DFT results

YLuSc₂O₆ in R3 by DFT (PBEsol) → incompressibility 168 GPa
tetragonal SrTiO3 in I4/mcm by rigid-ion Morse (force field) (remark: doubtful) → incompressibility 169 GPa [measured: SrTiO3 (cubic perovskite, Pm-3m): bulk modulus 174 GPa (adiabatic)]
Sb2SeTe2 in Pm by PET-OMat-S (machine-learned potential) → incompressibility 13 GPa [measured: Sb2SeTe2 (R-3m): bulk modulus 44 GPa (powder, high-pressure X-ray diffraction)]
W2Cr5 in C2/m by SevenNet-0 (machine-learned potential) → incompressibility 220 GPa
BaSrBi in Imm2 by DFT (PBEsol) → incompressibility 26 GPa
ordered Zr₀.₂Ti₀.₈N in I4/m by DFT (PBEsol) → incompressibility 287 GPa
BaTaSbO₆ in P312 by SevenNet-0 (machine-learned potential) → incompressibility 81 GPa
HfMoN₂ in P6̄m2 by SevenNet-l3i5 (machine-learned potential) → incompressibility 314 GPa
BaSr2ZrTi2O9 in P-3m1 by rigid-ion Morse (force field) → incompressibility 169 GPa
TiVCo₂Si₂ in P2₁/m by PET-OMat-S (machine-learned potential) → incompressibility 188 GPa
Na4Ag4Se2TeS in I4mm by PET-OMAD-S (machine-learned potential) → incompressibility 37 GPa
CoCu in P6₃/mmc by SevenNet-0 (machine-learned potential) → incompressibility 149 GPa
In₉Al₂GaSe₁₂ in P31m by MACE-MPA-0+D3(BJ) (machine-learned potential) → incompressibility 31 GPa
Al4Sb3As in P-43m by r2SCAN+D3(BJ) → incompressibility 62 GPa
GeSSe in Cc by PET-OMat-S (machine-learned potential) → incompressibility 16 GPa
Ba₂ZrSnO₆ in Fm3̄m by rigid-ion Morse (force field) → incompressibility 166 GPa
ordered Hf₀.₅Ti₀.₅S₂ in P2₁2₁2 by SevenNet-l3i5 (machine-learned potential) → incompressibility 77 GPa
S in Pm-3m by DFT-LDA → incompressibility 102 GPa [measured: S (orthorhombic, Fddd): bulk modulus 7.7 GPa]
MoNi in P4/mmm by DFT (PBEsol) → incompressibility 261 GPa
ScIn₂Cu₃O₆ in C2/m by MACE-MPA-0+D3(BJ) (machine-learned potential) → incompressibility 127 GPa
Nb₃WC₄ in Pm3̄m by PET-MAD-S 1.6 (machine-learned potential) → incompressibility 277 GPa
LiPbOI in C2/m by MACE-MPA-0 (machine-learned potential) → incompressibility 18 GPa
YPtCd in I4mm by DFT (PBEsol) → incompressibility 102 GPa
RhCo₂Ni in Pmm2 by PET-OMat-S (machine-learned potential) → incompressibility 155 GPa
RhCoPtAl3 in Immm by PET-OMat-S (machine-learned potential) → incompressibility 181 GPa
ordered Mo₀.₅W₀.₅Si₂ in Cmmm by PET-OMAD-S (machine-learned potential) → incompressibility 209 GPa
W₃Mo₄ in C2/m by MACE-MPA-0 (machine-learned potential) → incompressibility 335 GPa
Sn₁₄GeC in F4̄3m by PBE+D3(BJ) → incompressibility 41 GPa
ZnCdRh4O8 in F-43m by DFT (PBEsol) → incompressibility 189 GPa
WNbGeSi₃ in Pm by PET-MAD-S 1.6 (machine-learned potential) → incompressibility 172 GPa
Fe₃Co₂Ni in Cmmm by EAM (force field) (remark: doubtful: it relaxed to a cell whose proportions differ from the given one's by over 8%) → incompressibility 167 GPa
Li₃PSe₄ in I4̄2m by DFT-LDA → incompressibility 32 GPa